Calculated properties

| Compound | Space group | Theory | Result | experiment |
|---|---|---|---|---|
| Al1 Be2 Co1 Lu2 O8 | #14 | HSE06 | theoretical direct band gap 4.53 eV; theoretical band gap with SOC 4.32 eV | - |
| Ba1 In2 Se2 | #166 | HSE06 | theoretical direct band gap 1.42 eV; theoretical band gap with SOC 1.19 eV | - |
| CaTi2O2N2 | R-3m | HSE06 | theoretical direct band gap 2.67 eV | - |
| Ir4 Se5 Te1 | #18 | HSE06 | theoretical direct band gap 0.70 eV | - |
| Al2 Fe2 Os1 Si3 | #2 | HSE06 | theoretical direct band gap 1.18 eV | - |
| Ag1 Gd1 O6 Ti2 | #36 | HSE06 | theoretical direct band gap 3.95 eV; theoretical band gap with SOC 3.70 eV | - |
| Be5CN2 | P63mc | HSE06 | theoretical direct band gap 5.10 eV; theoretical density 2.61 g/cm3 | - |
| Al4 Ga3 I16 Tl1 | #3 | HSE06 | theoretical direct band gap 3.93 eV | - |
| La2 Nb1 O8 Ta1 | #8 | r2SCAN | theoretical direct band gap 3.67 eV | - |
| γ-TeO2 | - | HSE06 | theoretical direct band gap 4.47 eV | TeO2 (alpha-TeO2 (paratellurite), P41212): smallest direct gap = 3.79 eV (powder, diffuse reflectance spectroscopy) |
| Cu2Se | P43212 | HSE06 | theoretical direct band gap 1.59 eV | Cu2Se (fluorite, Fm-3m): band gap = 1.2 eV (300 K, direct, uncertain) |
| In2 O9 Sc4 | #165 | HSE06 | theoretical direct band gap 5.00 eV; theoretical density 5.11 g/cm3; energy relative to competing phases 50 meV per atom | - |
| Ca2 Ge1 Se3 | #164 | HSE06 | theoretical direct band gap 2.16 eV; theoretical band gap with SOC 2.12 eV | - |
| Ba4 P4 Pt3 Si16 | #218 | HSE06 | theoretical direct band gap 0.57 eV | - |
| C2 Cd1 N4 Sr1 | #166 | HSE06 | theoretical direct band gap 4.12 eV; theoretical density 3.83 g/cm3; energy relative to competing phases 80 meV per atom | - |
| CsCrTiV2O8 | Cm | r2SCAN+U | theoretical direct band gap 0.92 eV | - |
| InV3O8 | P1 | r2SCAN+U | theoretical direct band gap 1.10 eV; theoretical band gap with SOC 1.02 eV | - |
| Al1 As1 Cd1 Ge3 S1 Si3 | #160 | HSE06 | theoretical direct band gap 1.22 eV | - |
| Hg1 Mg1 O2 | #166 | HSE06 | theoretical direct band gap 3.65 eV | - |
| BiCd2SbI4 | R3m | HSE06 | theoretical direct band gap 1.23 eV | - |
| MoAsTe2 | P-3m1 | HSE06 | theoretical direct band gap 1.44 eV | - |
| Be1 Mg1 Te2 | #122 | r2SCAN | theoretical direct band gap 2.58 eV | - |
| Na1 Ni2 O4 | #10 | r2SCAN+U | theoretical direct band gap 0.58 eV | - |
| Ag2 As1 Bi1 Ni2 O12 V2 | #15 | r2SCAN+U | theoretical direct band gap 2.35 eV | - |
| Cs2BiSb | P21/c | HSE06 | theoretical direct band gap 0.85 eV | - |
| As4 Ba3 K1 V1 | #218 | HSE06 | theoretical direct band gap 1.39 eV | - |
| PF3 | Pnma | HSE06 | theoretical direct band gap 7.28 eV | - |
| F10 Nb1 Sb1 | #2 | HSE06 | theoretical direct band gap 6.97 eV | - |
| RhIrSe3 | P21/c | HSE06 | theoretical direct band gap 0.72 eV | - |
| paracostibite CoSbS | - | HSE06 | theoretical direct band gap 1.34 eV | band gap = 0.69 eV (thermal gap from high-temperature resistivity, Arrhenius fit of resistivity) |
| Br4 F10 H4 Si3 Y4 | #2 | HSE06 | theoretical direct band gap 4.69 eV; theoretical band gap with SOC 4.57 eV | - |
| O5 Rb3 Re1 | #14 | r2SCAN0 | theoretical direct band gap 5.40 eV; theoretical density 4.42 g/cm3; energy relative to competing phases 24 meV per atom | - |